Simulation summary

According to PBE, NiPdPtFe in P2/m (+1.5% uniaxial strain along [100]) has a magnetic moment per atom of 1.14 μB/atom.

According to LDA, TiVSSe3 in P3m1 has a magnetic moment per atom of 0.15 μB/atom.

According to r2SCAN, PdCo3B2 in Fmm2 has a magnetic moment per atom of 0.71 μB/atom.

At the optB88-vdW level, VTiO4 in Cmmm shows a magnetic moment per atom of 0.17 μB/atom.

According to PBEsol, CdMn5Te in P4/mmm has a magnetic moment per atom of 0.00 μB/atom.

At the revTPSS level, Pt6FeMn in P4/mmm shows a magnetic moment per atom of 1.12 μB/atom.

At the PBEsol level, Fe6GeSi in P4/mmm (+2% biaxial strain in the (001) plane) shows a magnetic moment per atom of 1.54 μB/atom.

According to PBE, ReTiS2Se2 in P3m1 has a magnetic moment per atom of 0.08 μB/atom.

According to HSEsol, Fe3AsO7 in R3m (spins alternating (0001) planes) has a magnetic moment per atom of 0.00 μB/atom.

According to PBEsol, CoPt in Pm-3m has a magnetic moment per atom of 1.12 μB/atom. Experiment gives CoPt (P4/mmm) a net moment of 1.2 μB/atom.

According to r2SCAN, o-MnLiO2 (+0.5% biaxial strain in the (010) plane) has a magnetic moment per atom of 0.00 μB/atom.

At the PBEsol level, a two-dimensional crystal of TaCrSe4 (+0.8% uniaxial strain along a shortest lattice vector) shows a magnetic moment per atom of 0.42 μB/atom.

At the PW91 level, MnPd2Sb in P4/mmm (spins alternating (001) planes) shows a magnetic moment per atom of 0.00 μB/atom. As measured, MnPd2Sb (L21) has a saturation moment per atom of 1.1 μB (spontaneous magnetisation at 4.2 or 5 K).

At the PBEsol level, NiCoMn2 in Fm-3m (at 6 GPa) shows a magnetic moment per atom of 2.23 μB/atom.

According to PBE, SnGaFe6 in P-6m2 has a magnetic moment per atom of 1.65 μB/atom.

According to PBE+U, VYNaO4 in Pbcm has a magnetic moment per atom of 0.00 μB/atom.